DFT results

With MS1, we obtain for ordered GeSe0.5Te0.5 (space group Pmc2_1, orthorhombic) a me* of 0.24 m_0.
With DFT (r2SCAN), we obtain for In_Al in AuAl (space group Cmcm, orthorhombic) (site fraction 1/12) a ΔE_sub of 0.47 eV.
With DFT-LDA, we obtain for Au_Ag (next to 8 Ag and 4 Cu) in Ag4Cu (space group I4/mmm, tetragonal) (site fraction 1/20) an average DOS within approximately ±0.4 eV of the Fermi level of 0.262 states/eV per atom.
Calculations on a (010) slab of FrLi2As (space group Pmmn, orthorhombic) (17.6 Å thin film) with HISS yield a calculated band gap of 1.24 eV.
With DFT (PBEsol), we obtain for Pt5NiGe4 (space group Amm2, orthorhombic) a formation energy of -0.44 eV/atom.
Calculations on Cr_Si in gamma-Ni2SiO4 (site fraction 1/4) with hybrid DFT (HSE06) yield a calculated largest energy gap near the Fermi level of 2.820 eV, a calculated E_LUMO − E_HOMO of 2.820 eV, a total magnetic moment per cell of 18 μ_B and a maximum spin magnetic moment on a single atom of 1.823 μ_B.
With DFT (r2SCAN), we obtain for a (100) slab of Co3Al2B2 (space group Cmmm, orthorhombic) (5.8 Å thin film) (remark: doubtful: the cells may differ in a second way, such as a distortion that only some of them made, so their differences needn't come from the stated change) a magnetic moment per atom of 0.32 μB/atom.
With MACE-MPA-0 (machine-learned potential), we obtain for Mg2Ni3In (space group P6_3/mmc, hexagonal) an incompressibility of 90 GPa.
Calculations on Cs_Rb in RbBaBr3 (space group Pmmn, orthorhombic) (site fraction 1/6) with SG4 (remark: doubtful: it includes the strain energy of another functional's geometry) yield a ΔE_sub of -0.15 eV.
Calculations on a (11-20) slab of RaCd2P2 (space group P-3m1, trigonal) (8.8 Å thin film) with PET-MAD-S 1.6 (machine-learned potential) yield a surface energy σ of 0.63 J/m².
Calculations on neutral Va_Se in MnHgSe2 (space group P6_3/mmc, hexagonal) (supercell of 32 atoms) with DFT (r2SCAN) yield an average DOS within approximately ±0.4 eV of the Fermi level of 0.231 states/eV per atom, a spin polarization near EF of 59.79 %, a total magnetic moment per cell of 26.03 μ_B and a maximum spin magnetic moment on a single atom of 3.793 μ_B.
With DFT (r2SCAN), we obtain for Cs2SnBrI3 (space group Immm, orthorhombic) a hole effective mass mh* harmonically averaged over directions of 0.156 m_0.
With DFT-LDA, we obtain for the (001) surface of NiAu (space group P4/nmm) (13.9 Å film) an average DOS within approximately ±0.2 eV of the Fermi level of 1.109 states/eV per atom, a spin polarization near EF of -57.62 %, a maximum spin magnetic moment on a single atom of 0.456 μ_B, an E_MCA (positive: easy axis, negative: easy plane) of 0.157 meV per atom, a MCA energy per film area (positive: easy axis, negative: easy plane) of 2.575 mJ/m² and an orbital moment of the most magnetic element of 0.046 μ_B.
With DFT (r2SCAN), we obtain for Re_Pd (site 2 of 2) in D022 TaPd3 (space group I4/mmm, tetragonal) (Re doping level: 16.7%) an average DOS within approximately ±0.4 eV of the Fermi level of 0.768 states/eV per atom.
With hybrid DFT (HSE06), we obtain for Tl_In (11-fold site) in SrAg6In4 (space group P3, trigonal) (site fraction 1/12) a ΔE_sub of 0.35 eV.
Calculations on a (10-10) slab of BeZn2STe2 (space group P6_3mc, hexagonal) (6.9 Å thin film) with hybrid DFT (HSE06) yield a calculated band gap of 2.40 eV.
Calculations on Ni_Pt in ZrPtSi (space group P6_3mc, hexagonal) (site fraction 1/12) with DFT (PBEsol) yield an average DOS within approximately ±0.4 eV of the Fermi level of 0.274 states/eV per atom.
Calculations on Br_S in PdBiS (space group P2_13, cubic) (site fraction 1/8) with DFT (PBEsol) yield an average DOS within approximately ±0.4 eV of the Fermi level of 0.359 states/eV per atom.
With r2SCAN+SOC, we obtain for a (100) slab of Ir4Al (space group I4/m, tetragonal) (9.0 Å thin film) a surface energy σ of 3.15 J/m².
Calculations on neutral Ga_Sb (next to 4 In) in In4Ga2As3Sb3 (space group Pm, monoclinic) (supercell of 24 atoms) with DFT (PBEsol) yield a mean outward relaxation of the nearest neighbours around the defect of -0.135 Å and a maximum change in position of a host atom of 0.182 Å.
With hybrid DFT (HSE06), we obtain for the (001) surface of RbTiSe2 (space group C2/c) (5.5 Å film) a valence band maximum below the vacuum level of 5.29 eV.
Calculations on Te_Br in ZrSe2Br2 (space group C2/m, monoclinic) (site fraction 1/12) with TASK yield a total magnetic moment per cell of 0.996 μ_B and a maximum spin magnetic moment on a single atom of 0.491 μ_B.
With BLYP, we obtain for Ca4IrO6 (space group R-3c, rhombohedral) a maximum spin magnetic moment on a single atom of 0.578 μ_B. In the lab, it shows an ordered moment of 0.42 μB (for Ir, taking the moments' arrangement from a calculation, at 4 K, by neutron diffraction, on a powder).
With hybrid DFT (HSE06), we obtain for the (001) surface of K2Ag2GeSe4 (space group Fddd) (10.7 Å film) a calculated band gap of 2.53 eV. Experiment gives bulk K2Ag2GeSe4 (orthorhombic) a band gap of 2.0 eV.
Calculations on In2Ga4PSb5 (space group P3m1, trigonal) with AM05 yield a calculated E_LUMO − E_HOMO of 0.000 eV.
Calculations on Ni_Rh in CsCl-type RhIn (Ni doping level: 25%) with PBEsol+DMFT yield a largest long-lived d-shell local moment in the paramagnetic state of 0.104 μ_B and a maximum instantaneous local moment of a d shell of 1.136 μ_B.
Calculations on a (010) slab of Ag2CdSiS3Te (space group Cm, monoclinic) (7.9 Å thin film) with DFT (r2SCAN) yield a valence band maximum below the vacuum level of 6.03 eV.
Calculations on Sc_Hf (site 2 of 3) in Hf5Ru6Sn (space group Immm, orthorhombic) (Sc doping level: 10%) with DFT (r2SCAN) yield a unit-cell parameter a of 4.548 Å, a b-axis lattice constant of 6.447 Å, a c of 13.66 Å, an average bond length at the dopant site (8 nearest neighbors) of 2.812 Å and a ΔV_atom/V_atom of -0.401 %.
Calculations on YRuRh2C (space group P4/mmm, tetragonal) with DFT (r2SCAN) (remark: doubtful: the average over energy may be far from the value at the Fermi level itself, and can even change the other way) yield an average DOS within approximately ±0.4 eV of the Fermi level of 0.528 states/eV per atom.
With HSE06+D3, we obtain for InGaTe5 (space group Cmc2_1, orthorhombic) a mean separation ⟨d⟩ between indium and its 4 closest neighbors of 2.807 Å.
With BEEF-vdW, we obtain for neutral Ga_N (site 1 of 2) in Hf5Ga2N3 (space group R-3m, rhombohedral) (40-atom host supercell, chemical potentials taken from the elemental phases) (remark: doubtful: it includes the strain energy of another functional's geometry) a formation energy E_f of 6.70 eV.
With WC, we obtain for a (001) slab of RuPt2 (space group I4/mmm, tetragonal) (11.7 Å thin film) an average DOS within approximately ±0.2 eV of the Fermi level of 1.300 states/eV per atom.